Calculated properties

| crystal | space group | case | experimental value | theory | remark | result |
|---|---|---|---|---|---|---|
| Hf2SnSiO8 | Cmm2 | +1.5% equibiaxial strain in (010), other strain components zero | - | MACE-MPA-0 (machine-learned potential) | - | energy relative to the unstrained structure 8.183 meV/atom; mean in-plane stress σ_∥ (positive = tensile) 7.495 GPa |
| Na2PdC2 | P-3m1 | at 10 GPa | Na2PdC2 (P-3m1) at ambient pressure: smallest direct gap 2.09 eV (powder, diffuse reflectance) | optB88-vdW | - | calculated band gap 0.56 eV |
| CuPt-ordered Ga2PAs | - | - | Ga2PAs (alloy, F-43m): band gap 2.0 eV (300 K) | GW (G₀W₀@PBEsol) | - | calculated band gap 1.79 eV |
| Mn-Fe-Pd-Ni compound MnFe2Pd2Ni7 | Pmm2 | - | - | SevenNet-l3i5 (machine-learned potential) | - | cell volume per atom 12.0 Å³/atom |
| L12 NbZn3 | - | - | volume 15.22 Å³/atom (diffraction) | optB88-vdW | - | cell volume per atom 15.4 Å³/atom |
| niobium titanium nitride Nb4TiN5 | I4/mmm | biaxial ε_∥ = +1%, (100) plane | - | DFT (PBE) | - | calculated band gap 0.00 eV |
| HfGeO4 | P-4m2 | - | - | DFT (PBE) | without LO-TO splitting | top zone-centre optical mode 708 cm⁻¹ |
| yttrium aluminum nitride YAlN2 | C2/m | - | - | DFT-LDA | - | calculated band gap 0.39 eV |
| C15 HfNi2 | - | - | - | DFT (PBEsol) | - | DOS near E_F (about ±0.2 eV) 0.621 states/eV per atom |
| Ti-In compound TiIn | Pm-3m | - | - | r2SCAN meta-GGA | - | mean Fermi velocity ⟨v_F⟩ 2.768 10⁵ m/s; spin polarization near the Fermi level 4.16 % |
| Ag3Cu2PdSn2 | R3m | - | - | DFT (PBE) | doubtful: it includes the strain energy of another functional's geometry | E_form 0.02 eV atom⁻¹ |
| orthorhombic CaCl2 | Pnnm | - | - | DFT (PBEsol) | without LO-TO splitting | top zone-centre optical mode 246 cm⁻¹ |
| CaMgF4 | Cmmm | +2.4% uniaxial strain along [100] | - | HSE06@PBE | - | calculated band gap 8.83 eV |
| Zr2AlC MAX phase | - | - | - | DFT (PBEsol) | - | cell volume per atom 17.1 Å³/atom |
| P2TaOsO8 | I-4 | - | - | SevenNet-0 (machine-learned potential) | - | cell volume per atom 9.3 Å³/atom |
| KNaBi2Hf4O12 | Pmm2 | biaxial ε_∥ = +1%, (100) plane | - | SevenNet-l3i5 (machine-learned potential) | - | energy relative to the unstrained structure 2.103 meV/atom; mean in-plane stress σ_∥ (positive = tensile) 2.323 GPa |
| MnFeCo2 | Imm2 | - | - | PET-OMat-S (machine-learned potential) | - | cell volume per atom 11.6 Å³/atom |
| HfSiC2 | P3m1 | - | - | DFT (PBEsol) | - | lattice constant a 3.309 Å; lattice constant c 16.54 Å; mass density 7.327 g/cc; mean NN distance 1.974 Å |
| CdGeO2 | P4mm | - | - | r2SCAN+rVV10 | - | E_form -1.01 eV atom⁻¹ |
| R-phase BiFeO3 | - | 4.5 GPa | - | DFT (PBE) | - | calculated band gap 0.98 eV |
| ZnSe | P63mc | on the lattice of ZnS | - | DFT (PBEsol) | - | mean NN distance 2.320 Å; avg. NN distance at the Se site (4 neighbors) 2.322 Å |
| MnZn | Pm-3m | - | Mn0.50Zn0.50 (alloy, β1, CsCl type, Pm-3m): ordered moment 3.4 μB (for Mn, canted, total Mn moment, neutron diffraction) | DFT (PBE) | - | DOS near E_F (about ±0.2 eV) 0.492 states/eV per atom; mean Fermi velocity ⟨v_F⟩ 2.884 10⁵ m/s; spin polarization near the Fermi level -54.34 %; largest local spin magnetic moment μ_spin 2.770 Bohr magnetons |
| yttrium indium aluminum nitride YInAl2N4 | R3m | - | - | LAK | - | calculated minimum direct band gap 2.547 eV |
| sodium lutetium vanadium oxide NaLuVO4 | I4mm | - | - | DFT (PBE) | - | DOS near E_F (about ±0.2 eV) 0.518 states/eV per atom; spin polarization near the Fermi level 88.16 %; largest local spin magnetic moment μ_spin 0.752 Bohr magnetons |